InVO2(SeO3)2 (Pm): theory against experiment

### Volume
| source | value | notes |
|---|---|---|
| r2SCAN+rVV10 | 13.6 Å³/atom | calculated |
| r²SCAN | 14.06 Å³/atom | calculated |
| measured | 13.89 Å³/atom | 200 K, diffraction |

### Density
| source | value | notes |
|---|---|---|
| r²SCAN | 4.45 g/cm³ | calculated |
| r2SCAN+rVV10 | 4.6 g/cm³ | calculated |
| measured | 4.498 g/cm³ | calculated from cell, X-ray diffraction |